| Formula | Space group | Case | measured | Functional | Remark | Result |
|---|---|---|---|---|---|---|
| CsAg(NO3)2 | C2/m, #12 | - | - | r²SCANh | - | static k value 6.8 |
| BaHfSi3O9 | P-6c2, #188 | - | - | DFT-r2SCAN | - | lattice thermal conductivity along the most conductive direction at 300 K (BTE, r2SCAN) 3.71 W/(m K) |
| Ag3Te2 | C2/m, #12 | - | - | DFT-HSE06 | - | theoretical E_g 0.20 eV |
| BaAu2SnS4 | C2221 | - | - | HSE06 with spin-orbit coupling where it matters, at 300 K | - | electron density-of-states effective mass (HSE06) 0.40 mₑ |
| BaFe2As2 | I4/mmm | - | ordered moment 0.87 μB (for Fe) | DFT-r2SCAN | - | maximum local moment m_max 2.91 μB; volume magnetization μ_0M 0.00 T; absolute spin polarisation at the Fermi level 0.00 %; energy change from FM to the most stable non-FM ordering -279 meV per magnetic atom |
| Ga2Sb2C4N2H16Se7 | C2/c, #15 | - | - | DFT-HSE06 | - | theoretical E_g 2.87 eV |
| Sr3Ge2O7 | P21/c, #14 | - | - | r²SCAN+rVV10 | - | calculated density 4.47 g cm⁻³; energy above the convex hull of competing phases 13 meV atom⁻¹; atomisation energy per atom 5.52 eV per atom |
| zinc-blende gallium(III) antimonide | F-43m, #216 | - | formation enthalpy -41.9 kJ/mol, or -0.217 eV per atom | DFT-r2SCAN | - | ΔE_f -0.23 eV per atom |
| Ta2S | Pbcm | - | - | DFT-r2SCAN | - | shear modulus μ 79 GPa; Young's modulus E 202 GPa |
| HfNbInC | P-6m2, #187 | (10-10) surface | - | DFT-r2SCAN | - | surface energy σ 1.85 J/m^2 |
| La4Al3O10 | I4/mmm, #139 | wavelength: 555, thickness: 200 | - | PBEsol, for the best-conducting or the mean polarisation | above a zero of ε1 at 0.68 eV that is too damped to count | lowest plasmon resonance energy (max-conductivity or avg. polarization) 11.54 eV |
| Hf5CuSb3 | P63/mcm, #193 | (0001) surface | - | DFT-r2SCAN | - | surface energy σ 1.52 J/m^2 |
| In2Te | P-3m1, #164 | - | In2Te (phase not stated): formation enthalpy -19 kcal/mol, or -0.275 eV/atom (298 K) | HSE06+D3 | - | ΔE_f -0.21 eV per atom |
| BaSrCaP2 | Cmc21 | - | - | r²SCAN+rVV10 | - | calculated density 3.47 g cm⁻³; energy above the convex hull of competing phases 30 meV atom⁻¹; atomisation energy per atom 3.98 eV per atom |
| In2BiAs | I-42d, #122 | (001) surface | - | r²SCAN+rVV10 | - | surface energy σ 0.63 J/m^2 |
| TaTe5 | Cmcm | - | - | rev-vdW-DF2 | - | calculated density 7.37 g cm⁻³; energy above the convex hull of competing phases 62 meV atom⁻¹; DOS at E_F 0.51 per eV per atom |